C12H14I2N2O8 (P-1): calculated and measured properties

Volume. Calculations give 10.77 Å³/atom with r²SCAN+rVV10. In the lab it is 11.61 Å³/atom (298 K, diffraction).